First-principles data

| formula | symmetry | system | theory | result | experiment |
|---|---|---|---|---|---|
| WMoGaB₂ | Pmmn | Vac_Ga⁰ center | r²SCAN | net moment change per monovacancy (ΔM_vac) 0.00 μB | - |
| MgV₂O₄(OH)₄ | C2 | - | r2SCAN+rVV10 | net spin moment 0.00 μ_B/atom | - |
| HgCd₂Te₃ | Cc | Cuᵢ center | r2SCAN+rVV10 | Cu binding energy (one added atom) -1.77 eV; relaxation volume Ω_rel of an interstitial copper atom 18.6 Å³; Cu-induced change in net cell magnetic moment (one atom added) 0.00 μB | - |
| MgGa₂Se₄ | C2/m | - | r2SCAN+rVV10 | theoretical band gap 1.44 eV | MgGa2Se4 (defect chalcopyrite-like, tetragonal, I-4): band gap = 2.96 eV (powder, 300 K, UV-Vis-NIR diffuse reflectance) |